We ran HSE06 on PtNiSi (P3m1) and found that its theoretical energy band gap is 0.00 eV. In the lab, PtNiSi (P-62m) shows a band gap of 0 eV (metallic, no gap).
When trigonal PbInScI$_{6}$ (P312) is calculated with r2SCAN (remark: without LO-TO splitting), the ω$_{max}$(Γ) is 191 cm⁻¹.
We ran r2SCAN on trigonal Fe$_{2}$Si (P-3m1) (remark: doubtful) and found that its magnetic moment is 0.67 μB/atom.
We ran PBEsol on TlInCl3 (R3) and found that its lattice parameter along the a axis is 7.552 Å, its cell parameter along the c axis is 18.91 Å, its mass density is 4.540 g/cm^3, its mean nearest-neighbour distance is 2.708 Å and its mean shortest distance from Cl to any other atom is 2.537 Å.
We ran vdW-DF-cx on zinc-blende MgTe (ε$_{biax}$ = -0.8% in the (001) plane) and found that its theoretical minimum direct band gap is 2.457 eV. In experiments on unstrained MgTe (F-43m), the band gap is 3.67 eV (2 K).
When cubic Cu$_{4}$PtTi (F-43m) (sheared by +3% between the [110] and [001] axes) is calculated with HSE06, the DOS within ~0.2 eV of E$_{F}$ is 0.204 states/eV per atom, the strain energy is 1.544 meV/atom and the shear stress component is 1.542 GPa.
We ran HISS on tetragonal AgPtW (P4/nmm) and found that its theoretical energy band gap is 0.00 eV.
We ran PBEsol+D3(BJ) on SrCuP (F-43m) (remark: without LO-TO splitting) and found that its ω$_{max}$(Γ) is 290 cm⁻¹.
When monoclinic SnZrTiS$_{6}$ (Cm) (ε$_{biax}$ = +1.6% in the (001) plane) is calculated with rVV10 (remark: without LO-TO splitting), the ω$_{max}$(Γ) is 341 cm⁻¹.
We ran PBEsol on Ag2GaAlO4 (I-4) (remark: doubtful: the gap is so narrow that the bands may be inverted) and found that its hole effective mass m$_{h}$* harmonically averaged over directions is 2.501 m₀.
When CrB-type YGe (Cmcm) is calculated with MACE-MPA-0 (machine-learned potential), the average volume per atom is 23.0 Å³/atom.
We ran r2SCAN on orthorhombic Pd$_{2}$Mo (Immm) and found that its wavenumber of the lowest-lying optical phonon at the Brillouin zone centre (negative if imaginary) is 137.7 cm⁻¹.
When tetragonal SnAg$_{2}$MgSe$_{4}$ (P-42m) (uniaxial [001] strain of -3%) is calculated with PET-MAD-S 1.6 (machine-learned potential) (remark: without LO-TO splitting), the ω$_{max}$(Γ) is 283 cm⁻¹.
We ran PBEsol on rhombohedral Al$_{4}$HgSb$_{4}$S (R3m) and found that its wavenumber of the lowest-lying optical phonon at the Brillouin zone centre (negative if imaginary) is 22.82 cm⁻¹.
We ran r2SCAN on cubic Ga$_{3}$Y (Pm-3m) and found that its average volume per atom is 19.1 Å³/atom.
We ran PBEsol on monoclinic Ga$_{2}$Fr$_{2}$P$_{2}$O (C2/m) (lattice parameters set to Fr$_{2}$Ga$_{2}$As$_{2}$O values) (remark: without LO-TO splitting) and found that its ω$_{max}$(Γ) is 573 cm⁻¹.